{"compound": "orthorhombic Cu₅Ni₃", "space_group": "Cmmm", "method": "EAM (force field)", "remark": "without LO-TO splitting", "maximum zone-center phonon frequency (no LO-TO splitting) [cm⁻¹]": 295}
{"compound": "TaNbCo3Al3", "space_group": "P4mm", "method": "MACE-MPA-0 (machine-learned potential)", "remark": "without LO-TO splitting", "maximum zone-center phonon frequency (no LO-TO splitting) [cm⁻¹]": 329}
{"compound": "rhombohedral Bi₂ScSe₄", "space_group": "R3̄m", "method": "GFN1-xTB (tight binding)", "remark": "doubtful: it relaxed to a cell whose proportions differ from the given one's by over 8%; without LO-TO splitting", "maximum zone-center phonon frequency (no LO-TO splitting) [cm⁻¹]": 229}
{"compound": "K2O", "space_group": "P42/mnm", "method": "DFT-PBEsol", "remark": "without LO-TO splitting", "maximum zone-center phonon frequency (no LO-TO splitting) [cm⁻¹]": 271}
{"compound": "cubic Ba₃O₅Pb", "space_group": "P4̄3m", "method": "DFT-PBEsol", "remark": "without LO-TO splitting", "maximum zone-center phonon frequency (no LO-TO splitting) [cm⁻¹]": 531}
{"compound": "tetragonal Al₄InMn₅", "space_group": "P4/mmm", "method": "MACE-MPA-0 (machine-learned potential)", "remark": "without LO-TO splitting", "maximum zone-center phonon frequency (no LO-TO splitting) [cm⁻¹]": 283}
{"compound": "CaCu2As2", "space_group": "P4/nmm", "method": "SevenNet-0 (machine-learned potential)", "remark": "without LO-TO splitting", "maximum zone-center phonon frequency (no LO-TO splitting) [cm⁻¹]": 232}
{"compound": "Ti5Ga3", "space_group": "Cmmm", "method": "PET-OMAD-S (machine-learned potential)", "remark": "without LO-TO splitting", "maximum zone-center phonon frequency (no LO-TO splitting) [cm⁻¹]": 287}
{"compound": "wurtzite zinc sulphide", "space_group": "P6₃mc", "system": "-1.5% biaxial strain in the (11-20) plane", "method": "CHGNet 0.3.0 (machine-learned potential)", "remark": "without LO-TO splitting", "maximum zone-center phonon frequency (no LO-TO splitting) [cm⁻¹]": 285, "lab value": "unstrained ZnS (F-43m): highest zone-centre phonon = 277 cm⁻¹ (Raman scattering at room temperature)"}
{"compound": "Hg2Zn6SeSTe6", "space_group": "Cm", "method": "Stillinger-Weber (force field)", "remark": "without LO-TO splitting", "maximum zone-center phonon frequency (no LO-TO splitting) [cm⁻¹]": 395}
{"compound": "Ba3Mg3In2Ga", "space_group": "P-62m", "method": "DFT-PBEsol", "remark": "without LO-TO splitting", "maximum zone-center phonon frequency (no LO-TO splitting) [cm⁻¹]": 213}
{"compound": "VPt2SSe5", "space_group": "P3m1", "method": "r2SCAN+rVV10", "remark": "without LO-TO splitting", "maximum zone-center phonon frequency (no LO-TO splitting) [cm⁻¹]": 320}
{"compound": "tetragonal Ge₂Ta₂Ti", "space_group": "P4/mbm", "method": "PET-OMAD-S (machine-learned potential)", "remark": "without LO-TO splitting", "maximum zone-center phonon frequency (no LO-TO splitting) [cm⁻¹]": 320}
{"compound": "rhombohedral Mo₁₅Se₁₉Sn₂", "space_group": "R3̄c", "system": "-3% biaxial strain in the (0001) plane, other dimensions held", "method": "PET-MAD-S 1.6 (machine-learned potential)", "remark": "without LO-TO splitting", "maximum zone-center phonon frequency (no LO-TO splitting) [cm⁻¹]": 276}
{"compound": "trigonal BGa₂In₃Sb₆", "space_group": "P3m1", "method": "PET-OMAD-S (machine-learned potential)", "remark": "without LO-TO splitting", "maximum zone-center phonon frequency (no LO-TO splitting) [cm⁻¹]": 514}
{"compound": "cubic C₄TaTi₃", "space_group": "Pm3̄m", "method": "PET-MAD-S 1.6 (machine-learned potential)", "remark": "without LO-TO splitting", "maximum zone-center phonon frequency (no LO-TO splitting) [cm⁻¹]": 588}
{"compound": "orthorhombic InZr₂", "space_group": "Cmcm", "method": "DFT-r2SCAN", "remark": "without LO-TO splitting", "maximum zone-center phonon frequency (no LO-TO splitting) [cm⁻¹]": 189}
{"compound": "NbAg4", "space_group": "R-3m", "method": "PET-OMat-S (machine-learned potential)", "remark": "without LO-TO splitting", "maximum zone-center phonon frequency (no LO-TO splitting) [cm⁻¹]": 172}
{"compound": "tetragonal Cu₄P₅U₂", "space_group": "I4/mmm", "method": "PET-OMat-S (machine-learned potential)", "remark": "without LO-TO splitting", "maximum zone-center phonon frequency (no LO-TO splitting) [cm⁻¹]": 350}
{"compound": "orthorhombic Fe₅NiPt₄", "space_group": "Pmmm", "method": "DFT (LDA)", "remark": "without LO-TO splitting", "maximum zone-center phonon frequency (no LO-TO splitting) [cm⁻¹]": 269}
{"compound": "orthorhombic AgCoRuV", "space_group": "Pmmm", "method": "DFT-PBEsol", "remark": "doubtful; without LO-TO splitting", "maximum zone-center phonon frequency (no LO-TO splitting) [cm⁻¹]": 258}
{"compound": "monoclinic AlAs₂B₃N₂", "space_group": "Pm", "method": "DFT-PBEsol", "remark": "without LO-TO splitting", "maximum zone-center phonon frequency (no LO-TO splitting) [cm⁻¹]": 907}
{"compound": "TaCu5Au4", "space_group": "C2/m", "method": "EAM (force field)", "remark": "without LO-TO splitting", "maximum zone-center phonon frequency (no LO-TO splitting) [cm⁻¹]": 212}
{"compound": "Fe4PtPdNi2", "space_group": "Cmmm", "method": "DFT (LDA)", "remark": "without LO-TO splitting", "maximum zone-center phonon frequency (no LO-TO splitting) [cm⁻¹]": 277}
{"compound": "tetragonal XeF₂ (xenon difluoride)", "space_group": "I4/mmm", "method": "r2SCAN+D3(BJ)", "remark": "without LO-TO splitting", "maximum zone-center phonon frequency (no LO-TO splitting) [cm⁻¹]": 489}
{"compound": "La4Li4SiGe3", "space_group": "C2", "method": "PET-MAD-S 1.6 (machine-learned potential)", "remark": "without LO-TO splitting", "maximum zone-center phonon frequency (no LO-TO splitting) [cm⁻¹]": 470}
{"compound": "rhombohedral AlCoLa₂O₆", "space_group": "R3̄", "method": "DFT-PBEsol", "remark": "without LO-TO splitting", "maximum zone-center phonon frequency (no LO-TO splitting) [cm⁻¹]": 744}
{"compound": "orthorhombic SSe₂TeZn₄", "space_group": "Pmm2", "method": "DFT-PBEsol", "remark": "without LO-TO splitting", "maximum zone-center phonon frequency (no LO-TO splitting) [cm⁻¹]": 301}
{"compound": "2H-gold", "method": "DFT-r2SCAN", "remark": "without LO-TO splitting", "maximum zone-center phonon frequency (no LO-TO splitting) [cm⁻¹]": 134}
{"compound": "orthorhombic Al₅CdSr₄", "space_group": "Amm2", "method": "SevenNet-0 (machine-learned potential)", "remark": "doubtful: it relaxed to a cell whose proportions differ from the given one's by over 8%; without LO-TO splitting", "maximum zone-center phonon frequency (no LO-TO splitting) [cm⁻¹]": 302}
{"compound": "tetragonal CdHgSeTe", "space_group": "P4/mmm", "method": "PET-OMat-S (machine-learned potential)", "remark": "without LO-TO splitting", "maximum zone-center phonon frequency (no LO-TO splitting) [cm⁻¹]": 124}
{"compound": "orthorhombic Co₃Fe₂Ga", "space_group": "Cmmm", "method": "PET-OMat-S (machine-learned potential)", "remark": "without LO-TO splitting", "maximum zone-center phonon frequency (no LO-TO splitting) [cm⁻¹]": 278}